DFT results

r2SCAN+rVV10 gives monoclinic Sc4GeO8 (C2/m) (on the lattice of Ga4GeO8) a calculated smallest direct gap of 4.322 eV. PBEsol gives monoclinic Sr2As2O2S3 (C2/m) a calculated smallest direct gap of 1.339 eV. LDA predicts that rhombohedral ordered AlP0.4As0.2Sb0.4 (R3m) (-1% biaxial strain in the (0001) plane) has a calculated smallest direct gap of 0.490 eV. HSE06 predicts that monoclinic GaAl2As2Sb (Pm) has a calculated smallest direct gap of 1.411 eV. r²SCAN predicts that In4Al3GaO12 (P-1) has a calculated smallest direct gap of 3.069 eV. HSE06 predicts that tetragonal ordered Ga0.2Al0.8P (I-4) (-1.6% biaxial strain in the (001) plane) has a calculated smallest direct gap of 2.588 eV. LDA predicts that cubic Rb3TeF (Pm-3m) has a calculated smallest direct gap of 2.228 eV. DD-r2SCANH gives orthorhombic LaYO3 (Pnma) (-1.2% biaxial strain in the (001) plane) a calculated smallest direct gap of 7.300 eV. HSE06 gives TeSe3O12 (P2) (+4.5% shear strain between [001] and [010]) a calculated smallest direct gap of 2.805 eV. WC gives tetragonal ordered CdS0.5Se0.5 (P-4m2) (+4.5% biaxial strain in the (110) plane) a calculated smallest direct gap of 0.360 eV. r2SCAN+D3(BJ) gives gamma′-gallium selenide (at 3 GPa) a calculated smallest direct gap of 1.364 eV. As measured, GaSe (P-6m2) at ambient pressure has a smallest direct gap of 2.13 eV (10 K, quoted from Cingolani 1988). DSH predicts that rhombohedral potassium niobate (+1.5% uniaxial strain along [1-100], other dimensions held) has a calculated smallest direct gap of 5.782 eV. DD-RSH-CAM predicts that r-BN (R3m) (-0.75% biaxial strain in the (0001) plane) has a calculated smallest direct gap of 7.370 eV. When BN (hexagonal layered, P63/mmc) is measured, the smallest direct gap is 6.36 eV (film, 300 K, photocurrent excitation spectroscopy). DD-r2SCANH predicts that rhombohedral magnesium cyanamide (R-3m) (-2% uniaxial strain along [11-20]) has a calculated smallest direct gap of 7.303 eV. rSCAN gives Sc2Te2Se (Cc) (+4.5% shear strain between [010] and [001]) a calculated smallest direct gap of 0.811 eV. LDA (VWN) gives Cs2SiCl6 (Fm-3m) a calculated smallest direct gap of 3.294 eV.